We ran optB86b-vdW on orthorhombic Sr₄V₂O₄(Se₂O₅)(SeO₃)₄ (Fdd2) and found that its volume is 14.7 Å³/atom. In experiments on Sr4V2O4(Se2O5)(SeO3)4 (Fdd2), the volume is 14.90 Å³/atom (296 K, diffraction).
When monoclinic MoF₅ (molybdenum pentafluoride) (C2/m) is calculated with r2SCAN, the volume is 14.6 Å³/atom. Experimentally, it has a volume of 14.65 Å³/atom (diffraction).
When orthorhombic AlOCl (aluminium oxychloride) (Pmmn) is calculated with PET-OMATPES (a learned potential that was trained on r2SCAN), at its own relaxed structure and not DFT's, the volume is 15.2 Å³/atom. In experiments on it, the volume is 16.71 Å³/atom (diffraction).
When orthorhombic Ba2SiO4 (Pnma) is calculated with PBE, the volume is 16.4 Å³/atom. Measurements on it find a volume of 15.84 Å³/atom (diffraction).
When beta-LiAl (Fd-3m) is calculated with MACE-MPA-0 (a learned potential that was trained on PBE), at its own relaxed structure and not DFT's, the volume is 15.9 Å³/atom.
When orthorhombic Mn₂SiO₄ (manganese orthosilicate) (Pnma) is calculated with revPBE, the volume is 12.1 Å³/atom. Measurements on it find a volume of 11.62 Å³/atom (diffraction).
We ran RPBE on rock-salt rubidium bromide (Fm3̄m) and found that its volume is 47.7 Å³/atom. As measured, it has a volume of 40.65 Å³/atom (diffraction).
We ran r2SCAN+D4 on monoclinic CoPS₃ (cobalt phosphorus trisulfide) (C2/m) and found that its volume is 19.0 Å³/atom.
We ran HSE06 on SbAs (R3m) and found that its volume is 25.9 Å³/atom. Experiment gives SbAs (R-3m) a volume of 25.35 Å³/atom (diffraction).
We ran r2SCAN on strontianite (strontium carbonate) (Pnma) and found that its volume is 12.9 Å³/atom. Measurements on it find a volume of 12.84 Å³/atom (diffraction).
When Ba2CuTeO6 (C2/m) is calculated with rev-vdW-DF2, the volume is 14.4 Å³/atom. As measured, Ba2CuTeO6 (I4/m) has a volume of 13.50 Å³/atom (diffraction).
When rock-salt dysprosium arsenide is calculated with SCAN, the volume is 24.1 Å³/atom. Experimentally, it has a volume of 24.14 Å³/atom (diffraction).